Calculated properties

WZ indium phosphide (uniaxially strained by +2% along [0001], zero transverse strain) was studied in r2SCAN+D4 (remark: doubtful), where its low-frequency dielectric constant equals 12.4. In the lab, unstrained InP (cubic, F-43m) shows a static permittivity of 12.5 (298 K). Within GGA-PBEsol, GeSiTi [F222] (uniaxially strained by +3% along [100], zero transverse strain) is found to have a near-Fermi-level density of states (DOS, window half-width ≈ 0.2 eV) of 0.356 states/eV per atom, a strain energy per atom of 9.939 meV/atom and an axial stress under uniaxial loading (tensile positive) of 7.711 GPa. CoKSe2 [C2/c] was studied in GGA-PBEsol (remark: not the ground state), where its heat of formation equals -0.57 eV atom⁻¹. C6Cr2HfTa3 [C2] (ISPIN = 1) was studied in GGA-PBEsol, where its unit cell dimension a equals 5.374 Å, its unit-cell edge length b equals 9.169 Å, its c equals 5.370 Å, its ρ_calc equals 11.96 g/cc and its average distance from each atom to its closest neighbor equals 2.093 Å. C3Si2 [I-4m2] was studied in LDA, where its computed minimum direct band gap equals 1.552 eV. Within GGA-PBE, ordered W0.5Mo0.5S0.5Se1.5 [P3m1] (+3% [1-100]/[11-20] shear strain) (remark: doubtful) is found to have an average electron effective mass of 0.55 m0. Nb2Ru2TaW [P4mm] (+0.75% equibiaxial strain in (110)) was studied in rev-vdW-DF2, where its near-Fermi-level density of states (DOS, window half-width ≈ 0.2 eV) equals 0.869 states/eV per atom. Within SevenNet-0 (machine-learned potential), B5PSm [P4mm] (+2.4% axial strain in the [001] direction) is found to have a strain energy per atom of 0.651 meV/atom and an axial stress under uniaxial loading (tensile positive) of 0.908 GPa. ordered W0.5Mo0.5SeTe [P21/m] (+1.5% axial strain in the [100] direction) was studied in PBE+D3(BJ), where its distance from selenium to the furthest atom in its first coordination sphere equals 2.553 Å and its strain averaged over the two transverse directions equals -0.532 %. Within PET-MAD-S 1.6 (machine-learned potential), N6NbZr5 [C2/m] (remark: without LO-TO splitting) is found to have a maximum zone-center phonon frequency (no LO-TO splitting) of 506 cm⁻¹. A nanosheet of indium oxychloride (InOCl) was studied in WC, where its VBM depth below vacuum equals 7.67 eV. Within PET-OMat-S (machine-learned potential), B8CrMn [P2/m] is found to have a G_H of 231.4 GPa and a Young's modulus (Voigt–Reuss–Hill average) of 536.0 GPa. Within PBE+D3(BJ), ordered ZrS0.5SeTe0.5 [Cm] (remark: doubtful) is found to have a near-Fermi-level density of states (DOS, window half-width ≈ 0.2 eV) of 0.125 states/eV per atom. LiPt7 [Fm-3m] was studied in AM05, where its heat of formation equals -0.24 eV atom⁻¹. Within GGA-PBE, a nanosheet of HfPbSe2Te2 is found to have an average distance from each atom to its closest neighbor of 2.766 Å, a thickness between the outermost atoms of 3.622 Å, a unit cell dimension a of 3.827 Å, a unit-cell edge length b of 7.346 Å and a mean Pb-site bond distance (CN = 6) of 3.122 Å. In2AuSn [P3m1] was studied in SevenNet-l3i5 (machine-learned potential), where its heat of formation equals -0.05 eV atom⁻¹. O2PbTeTi [P4mm] was studied in RPBE (remark: doubtful: the gap is so narrow that the bands may be inverted), where its average electron effective mass equals 0.64 m0. O4TiV [Pc] (uniaxially strained by +1.5% along [001], zero transverse strain) was studied in GGA-PBE, where its computed energy gap equals 0.00 eV. CdNa2Pb [F-43m] was studied in PET-OMat-S (machine-learned potential), where its heat of formation equals -0.14 eV atom⁻¹. HfO2 [P42/nmc] (at 12 GPa) was studied in r²SCAN, where its average volume per atom equals 10.4 Å^3/atom. In the lab, HfO2 (P21/c) at ambient pressure shows a volume of 11.53 Å³/atom (diffraction). ScIn2GaO6 [P-6m2] was studied in HSE06, where its computed minimum direct band gap equals 3.385 eV. Within LDA+U, H2NiO2 [P-3m1] (+1.5% biaxial strain in the (0001) plane) is found to have an average volume per atom of 7.2 Å^3/atom. As measured, unstrained H2NiO2 (P-3m1) has a volume of 7.80 Å³/atom (293 K, diffraction). Within GGA-PBE, iron digermanide (FeGe2) [Fmmm] (remark: doubtful: it includes the strain energy of another functional's geometry) is found to have a heat of formation of -0.05 eV atom⁻¹. Within GGA-PBEsol, CuNi [Fdd2] is found to have a computed energy gap of 0.00 eV.